DFT results

We ran DFT-PBE on HfZrO4 in #59 (external pressure of 3 GPa) (remark: doubtful) and found that its directional harmonic mean hole mass ⟨1/mh*⟩⁻¹ is 1.171 m0.
We ran DFT-PBE on T′-Pr2CuO4 in I4/mmm and found that its unit-cell edge length a is 3.970 Å, its c is 11.92 Å, its D_calc is 7.234 g/cm^3, its average nearest-neighbor distance is 2.189 Å, its shortest Cu–X distance (X in the first shell) is 1.985 Å and its longest Cu–X distance (X = first-shell neighbor) is 1.985 Å. Measurements on it find a = 3.962, c = 12.214 Å (diffraction).